Computed values

r2SCAN run on strontium chromate(VI) (#62) finished: volume per atom = 14.1 Å3/atom; vs expt.: SrCrO4 (P21/c): volume 14.26 Å³/atom (diffraction)
PBEsol run on Ni3CoZr2Ge3 (#38), -1% (001) biaxial strain finished: volume per atom = 13.8 Å3/atom
r2SCAN run on Rb2AsSiH (#11) finished: volume per atom = 27.7 Å3/atom
PBEsol run on PdCo3Mn (#44) (remark: doubtful) finished: volume per atom = 11.2 Å3/atom
PBEsol run on Pt3GeS4 (#25) finished: volume per atom = 18.8 Å3/atom
PBEsol run on In4Al2NAs5 (P3m1) finished: volume per atom = 24.1 Å3/atom
LDA run on SO2 (Aea2), at 3 GPa finished: volume per atom = 12.8 Å3/atom; vs expt.: SO2 (Aea2) at ambient pressure: volume 18.45 Å³/atom (143 K, diffraction)
PBEsol run on Zr8OsRu (P-1), -0.8% uniaxial strain along [001] finished: volume per atom = 19.9 Å3/atom
r2SCAN run on AlIn3Sb4 (#7) finished: volume per atom = 33.7 Å3/atom
HSE06 run on Ga2AlIn2P4As (#8), [100] axis strained uniaxially by +2.4% finished: volume per atom = 23.1 Å3/atom
GFN1-xTB (tight binding) run on Ru12Mo (#204), +1.5% (001) biaxial strain finished: volume per atom = 15.6 Å3/atom
PET-OMAD-S (machine-learned potential) run on TaZr2Hf3N6 (#156) finished: volume per atom = 11.3 Å3/atom
PBEsol run on wurtzite boron monophosphide finished: volume per atom = 11.5 Å3/atom; vs expt.: BP (F-43m): volume 11.77 Å³/atom (diffraction)
PBEsol run on Pd4Ti3Si4 (#71) finished: volume per atom = 14.7 Å3/atom
r2SCAN+D3(BJ) run on carbon ditelluride (#60), pressure: 2 GPa finished: volume per atom = 29.1 Å3/atom
LDA run on full-Heusler GaCo2Fe, pressure: 1.5 GPa finished: volume per atom = 10.7 Å3/atom; vs expt.: GaCo2Fe (Fm-3m) at ambient pressure: volume 11.80 Å³/atom (diffraction)
PBEsol run on Al3Nb4 (#191) finished: volume per atom = 16.4 Å3/atom
PET-MAD-S 1.6+D3(BJ) (machine-learned potential) run on PbCaSrBaSe4 (#2), P2/m-ordered finished: volume per atom = 30.2 Å3/atom
rVV10 run on NbSTe (#8), pressure: 6 GPa finished: volume per atom = 21.9 Å3/atom
r2SCAN+rVV10 run on WHfSe4 (#10) finished: volume per atom = 22.5 Å3/atom
HSE06+D3 run on C20H24N4O10 (#2) finished: volume per atom = 9.3 Å3/atom; vs expt.: volume 9.40 Å³/atom (90 K, diffraction)
PBEsol run on Mo3Te2S2 (#12) finished: volume per atom = 19.2 Å3/atom
r2SCAN run on Ru4Cu3Ag2 (Imm2), at 2 GPa finished: volume per atom = 13.6 Å3/atom
HSE06 run on Na2BrI (#166), 50% unlike-species pairs, P2/m ordering finished: volume per atom = 30.3 Å3/atom